Computed values

As measured, CNS2F5 (P-1) has a volume of 15.72 Å³/atom (diffraction). With r2SCAN+rVV10, we obtain for CNS₂F₅ [P1̄] an average volume per atom of 14 Å³ per atom.